r2SCAN+rVV10 shifted to the HSE06 gap predicts that C22H36N2O8S2 (P-1) has a threshold energy for direct absorption of 1 per micrometer of 3.97 eV, a calculated optical absorption onset relative to E_g of 0.00 eV, a threshold energy for direct absorption of 10 per micrometer of 3.99 eV, a direct-transition absorption coefficient α(589 nm) of 0.00 per μm and a η_max of an ideal 0.5 μm thick solar cell (direct transitions only) of 0.0 %.
r2SCAN meta-GGA predicts that Nd2W2O7(TeO3)2 (P-1) has an average volume per atom of 14.0 Å³ per atom. As measured, it has a volume of 13.75 Å³/atom (293 K, diffraction).
r2SCAN meta-GGA gives LiIr(SO4)2 (C2/m) an effective mass of holes in the b direction of 1.3 m₀.
r2SCAN+rVV10 predicts that FrMgSb (P4/nmm) has a principal component of the electric field gradient at the antimony site of -0.131 ×10²¹ V/m², a η of the EFG at Sb of 0.00, an absolute value of eQV_zz/h at the antimony nucleus of 1.72 MHz and a frequency of the uppermost Sb NQR line of 0.517 MHz.
r2SCAN + SOC gives K2BaO2 (P-3m1) a r2SCAN band gap with spin-orbit coupling of 2.86 eV.
r2SCAN meta-GGA gives Nb5Ru6Ge (Immm) an electron occupation of the 4d subshell per niobium atom of 4.0, a DOS-weighted average of E − E_F over occupied Nb 4d states of -2.89 eV, an electron occupation of the 4d subshell per ruthenium atom of 7.3, a DOS-weighted average of E − E_F over occupied Ru 4d states of -2.86 eV, an electron occupation of the 4s subshell per germanium atom of 1.3 and a DOS-weighted average of E − E_F over occupied Ge 4s states of -9.89 eV.
r2SCAN+rVV10 predicts that Ba2SrBi2 (P-3m1) has a K_0 of 27 GPa.
r2SCAN+rVV10 gives CsKTlBi (F-43m) an E above hull of 48 meV/atom, a cohesive energy of 2.03 eV atom⁻¹, a crystal density of 6.39 g/cm3 and a formation energy E_f calculated with spin–orbit coupling (SOC) of -0.389 eV atom⁻¹.
r2SCAN meta-GGA predicts that Sr2Pd2Ag (C2/c) has a CIE L* of 74, a CIELAB a* of 3, a yellowness (b*) of 4 and a C* of 5.
r2SCAN+U predicts that Li2UF6 (P-31m) has a principal component of the electric field gradient at the lithium site of -0.02 ×10²¹ V/m², a η of the EFG at Li of 0.00, an absolute value of eQV_zz/h at the lithium nucleus of 0.019 MHz, a frequency of the uppermost Li NQR line of 0.009 MHz, a principal component of the electric field gradient at the fluorine site of 3.18 ×10²¹ V/m² and a η of the EFG at F of 0.20.
r2SCAN meta-GGA predicts that ScHfZr4Ge4 (P4/m) has a magnetic moment at the Sc site of 0.18 μ_B and a magnetic moment at the Zr site of 0.07 μ_B.
r2SCAN+U gives manganese(III) carbonate (P1) an effective mass m_n* for electrons 11° away from [1−11] of 2.1 m₀, an electron effective mass m* along a direction tilted 22° from the reciprocal axis b* of 2.7 m₀ and an effective mass m_n* for electrons 15° away from [10−1] of 3.4 m₀.
r2SCAN + SOC gives Cs2KIF8 (I-4m2) a spin-splitting energy ΔE (VB) of 12 meV, a spin-orbit split-off energy of the conduction band of 0.98 eV and an energy separation of the spin-split conduction bands of 17 meV.
r2SCAN meta-GGA predicts that BaSbF7 (P-1) has an absolute value of eQV_zz/h at the antimony nucleus of 14.9 MHz and a frequency of the uppermost Sb NQR line of 4.19 MHz.
r2SCAN meta-GGA gives AgRh5S8 (F-43m) a CIE L* of 71, a CIELAB a* of 0.00, a yellowness (b*) of 0.00 and a C* of 0.00.
r2SCAN meta-GGA predicts that Fe4Co3 (C2/m) has an unscreened plasma frequency of 6.74 eV, a root mean square (RMS) electron velocity on the Fermi surface of 7.15 ×10⁵ m/s, a ρ_0λ product of 9.47 ×10⁻¹⁶ Ω m², a smallest intraband plasma frequency of 6.66 eV, a largest principal value of ω_p of 6.83 eV and a product of resistivity and electron mean free path along the most favourable axis of 9.13 ×10⁻¹⁶ Ω m².